| compound | symmetry | case | theory | volume per atom [Å3/atom] | measured |
|---|---|---|---|---|---|
| Mo2WTaN4 | P-3m1 | at 12 GPa | r2SCAN | 9.9 | - |
| Hf3Ca2O8 | C2/m | - | LDA | 13.5 | - |
| Al2In2N3P | Cm | - | LDA | 14.8 | - |
| Cu3Mg2P | R-3m | - | MACE-MPA-0 (machine-learned potential) | 14.5 | - |
| Heusler MgNi2In | Fm-3m | - | PBEsol | 14.2 | - |
| CoIrTiGe | I-4m2 | +2% uniaxial strain along [001] | PET-OMat-S (machine-learned potential) | 13.7 | - |
| Mg2Be2Se3Te | R3m | - | r2SCAN | 23.2 | - |
| Nb2ZrN3 | P4/nmm | - | HSE06 | 11.0 | - |
| rock-salt MgSe | - | - | r2SCAN | 20.5 | - |
| bronze-phase TiO2 | - | +1.5% uniaxial strain along [001] | PET-OMAD-S (machine-learned potential) | 11.9 | unstrained TiO2 (P42/mnm): volume 10.41 Å³/atom (diffraction) |
| ilmenite-type NbLiO3 | - | +2% biaxial strain in the (11-20) plane | CHGNet 0.3.0 (machine-learned potential) | 12.0 | unstrained NbLiO3 (R-3): volume 11.26 Å³/atom (diffraction) |
| BaAl2SiSe6 | P1 | +1.2% biaxial strain in the (010) plane | r2SCAN | 27.3 | - |
| SnSi3 | Cmcm | -0.75% biaxial strain in the (100) plane | r2SCAN | 23.1 | - |
| NiAs-type SnIr | P63/mmc | - | HSE06 | 19.2 | volume 19.05 Å³/atom (diffraction) |
| AlZnSr2 | R3m | - | PBEsol | 34.4 | - |
| TiAgAl | P63/mmc | - | r2SCAN+rVV10 | 16.3 | - |